DFT results

PbSc2GeO6 (space group R3), on the lattice of PbSc2SnO6 by HISS → calculated Eg (direct) 4.062 eV
BaTiP2O8 (space group P-3m1) by DFT (LDA) → formation energy per atom -3.0 eV atom⁻¹
Ca2BiBr (space group R-3m, #166) by r2SCAN+SOC → V/N 33 Å^3/atom
ordered Sn0.5Ge0.5N (space group I-42d, #122), on the lattice of ZnGeN2 by DFT (r2SCAN) → density of states within about 0.2 eV of the Fermi energy 0.256 states/eV per atom
alpha-B, +2.4% biaxial strain in the (0001) plane by DFT (r2SCAN) → calculated Eg (direct) 2.561 eV [experiment: B (amorphous): smallest direct gap 2.08 eV (298 K, onset of direct absorption, tentative assignment, 0.37 um film, optical absorption)]
ordered Cd0.25Zn0.75O (space group Amm2, #38) by evGW@r2SCAN → calculated Eg (direct) 2.132 eV [experiment: Cd0.25Zn0.75O (alloy, P63mc): band gap 2.46 eV (film, near-band-edge luminescence)]
MgZn3Se2Te2 (space group P3m1, #156) by DFT-PBEsol → B0 51 GPa
Cd2MgSeTe2 (space group Imm2, #44) by MN15-L → calculated Eg 1.4 eV
K2TeBr3Cl3 (space group Cm, #8) by DFT-PBEsol → formation energy per atom -1.2 eV atom⁻¹
Rb3AlGa2O6 (space group C2/m) by CAM-B3LYP → calculated Eg (direct) 8.301 eV
CoNi5 (space group P-6m2, #187) by revTPSS → density of states within about 0.2 eV of the Fermi energy 1.500 states/eV per atom, spin polarization near the Fermi level -78.79 %, highest spin moment of any atom 1.756 μ_B
Au2AsPSe8 (space group C2, #5) by vdW-DF2 → CBM effective mass 0.69 m₀
Hf4Ta4SiGe3 (space group Amm2, #38) by rMS-RPBEl (remark: doubtful: it includes the strain energy of another functional's geometry) → formation energy per atom -0.6 eV atom⁻¹
SrPdF6 (space group Fm-3m, #225), +3% biaxial strain in the (001) plane by HSEsol (remark: without LO-TO splitting) → highest optical phonon frequency at Γ 637 1/cm
pyrite-type RuS2, at 9 GPa by PET-OMAD-S (machine-learned potential) → aggregate compressional wave velocity VP 7.766 km/s, polycrystalline shear wave velocity 4.461 km/s, Debye characteristic temperature from elastic data 614.6 K
HfSn2PtS8 (space group C2/m, #12), -3% biaxial strain in the (100) plane by DFT (r2SCAN) → lowest q = 0 optical phonon frequency ν_opt (minus sign if imaginary) -45.55 1/cm